## TaTi3Si4 in Cmc2_1, #36
PET-OMAD-S (machine-learned potential) results
transverse wave speed c_T in a polycrystalline solid: 4.031 km/s
elastic Debye temperature θ_D: 544.1 K

## PbBi2S4 in R-3m, sheet, 2 layers
rVV10 results
ionization potential: 6.20 eV

## Co3Si in Cmcm, (100) surface, 9.3 Å film
r²SCAN results
avg. NN distance r_NN: 2.319 angstrom
film thickness measured between the outermost atomic centers: 8.620 angstrom
separation of the closest pair of atoms: 2.290 angstrom

## Sc5Si3 in I4/mcm, #140, (101) surface, d_slab = 11.9 Å
r2SCAN+rVV10 results
DOS within ~0.2 eV of E_F: 0.941 states/eV per atom

## AlPO4 in Cmcm, Ge substituting for P, 1 in 8
GGA-PBEsol results
total spin moment per cell: 1 μB
largest local magnetic moment (spin contribution): 0.245 μB

## Mg3Nb6O11 in P-3m1, #164, substitutional Sc impurity at the Mg site (Sc_Mg) (4-fold site), site fraction 1/6
PET-MAD-S 1.6 (machine-learned potential) results
substitution energy: -1.20 eV

## BiSbS3 in C2/m, #12, nanosheet, 2-layer
vdW-DF2 results
cleavage energy E_cl: 0.22 J/m^2

## NaLi2Nb3Rh3In3 in Imm2, #44
r²SCAN results
elastic Debye temperature θ_D: 367.9 K

## Sc2Zn2O5 in R3m, #160
GW (G0W0@r2SCAN) results
calculated largest energy gap near the Fermi level: 4.241 eV
calculated HOMO-LUMO gap: 4.241 eV

## Be3Se2S in C2/m, #12
rev-vdW-DF2 results
remark: doubtful
electron effective mass: 0.51 m_e

## MgScNi in P-62m, #189, (10-10) surface, d_slab = 6.1 Å
DFT-LDA results
remark: doubtful: it includes the strain energy of another functional's geometry
surface energy σ: 1.40 J/m^2

## CaPdSn in P31m, #157, substitutional Ag impurity at the Pd site (Ag_Pd) (next to 6 Ca and 3 Sn), site fraction 1/9
r2SCAN+rVV10 results
substitution energy: 1.02 eV

## Ca3HfPd4 in P4/mmm, Zr substituting for Hf, 1 in 4
DFT-LDA results
remark: doubtful: it includes the strain energy of another functional's geometry
substitution energy: 0.08 eV

## Ba2IrO3 in Immm, #71, (010) surface, d_slab = 4.0 Å
PET-MAD-S 1.6 (machine-learned potential) results
surface energy σ: 0.87 J/m^2

## Sc3In2Te6 in C2/m, #12
r²SCAN results
unit-cell edge length a: 7.273 angstrom
lattice constant b: 12.60 angstrom
unit-cell parameter c: 7.956 angstrom
crystal density: 5.412 g/cm^3
avg. NN distance r_NN: 2.967 angstrom
lattice angle β of the conventional cell: 108.0 degrees

## Pd8As2P in C2/m, #12, (100) surface, d_slab = 20.2 Å
GGA-PBEsol results
surface energy σ: 1.24 J/m^2

## NbMoO4 in I-4m2, #119, (100) surface, d_slab = 6.0 Å
GGA-PBEsol results
calculated electronic band gap: 0.00 eV

## Y4Ag4Se3STe4 in Pm, #6
GGA-PBEsol results
hole effective mass m_h* harmonically averaged over directions: 0.728 m_e
Hill-averaged shear modulus G_H: 15.47 GPa
polycrystalline Young's modulus (Hill): 42.81 GPa
maximum zone-centre phonon frequency ω_max of the modelled cell: 265.4 cm-1
ΔE_mix vs. R-3m YAgSeTe and R-3m YAgSTe: 3.533 meV/atom
Poisson's ratio (Hill): 0.383

## La2W2O9 in P-1, #2, substitutional Hf impurity at the W site (Hf_W) (5-fold site), site fraction 1/4
r2SCAN+D3(BJ) results
total spin moment per cell: 2 μB
largest local magnetic moment (spin contribution): 0.669 μB

## IrCo7Si8 in R3, #146, substitutional Mn impurity at the Co site (Mn_Co) (site 3 of 3), site fraction 1/14
GGA-PBEsol results
substitution energy: 0.61 eV

## Ag6Te2Se6BrCl in R3m
HSE results
calculated electronic band gap: 1.85 eV

## Cd3ZnS4 in P3m1, #156, substitutional Mn impurity at the Zn site (Mn_Zn) (site 1 of 2), site fraction 1/6
r²SCAN results
substitution energy: -0.43 eV

## La2NBi in P4/nmm, (100) surface, 4.8 Å film
r2SCAN+SOC results
remark: doubtful: it includes the strain energy of another functional's geometry
surface energy σ: 0.74 J/m^2

## K2CaCdSb2 in P-4m2, #115, substitutional Bi impurity at the Cd site (Bi_Cd), site fraction 1/4
SCAN0 results
remark: doubtful
calculated largest energy gap near the Fermi level: 0.907 eV
calculated HOMO-LUMO gap: 0.907 eV

## tetragonal CsAuI3 in I4/mmm
GGA-PBEsol results
volume per atom: 39.8 Å³/atom
experimental value: volume = 41.49 Å³/atom (297 K, diffraction)

## Sr2SnO4 in Pbam, #55, neutral Sr vacancy (V_Sr), periodic cell with 28 atoms
HISS results
calculated largest energy gap near the Fermi level: 2.655 eV
calculated HOMO-LUMO gap: 1.379 eV
total spin moment per cell: 2 μB
largest local magnetic moment (spin contribution): 0.660 μB
experimental value: undoped Sr2SnO4 (Cmce): optical gap = 4.6 eV (roughly, at an unstated temperature, by optical absorption)

## BeZn2Te3 in Imm2, (100) surface, 4.2 Å film
GGA-PBEsol results
calculated electronic band gap: 2.44 eV

## RhCu5 in C2/m, #12, (010) surface, d_slab = 7.3 Å
r2SCAN+SOC results
remark: doubtful: it includes the strain energy of another functional's geometry
surface energy σ: 1.88 J/m^2

## NdP5 in P2_1/m, #11
HSE results
magnetic moment: 0.50 μB/atom

## Hf3IrAu2Al3 in P-62m, #189
PET-OMAD-S (machine-learned potential) results
formation enthalpy: -0.74 eV atom⁻¹

## Mn5Si3-type Nb5Si3, substitutional vanadium impurity at the Si site, site fraction 1/12
GGA-PBEsol results
substitution energy: 2.55 eV

## Hg3AsS4Br in P6_3mc, #186, substitutional Au impurity at the Hg site (Au_Hg), site fraction 1/12
PBEsol+D3(BJ) results
remark: doubtful: it includes the strain energy of another functional's geometry
substitution energy: 1.44 eV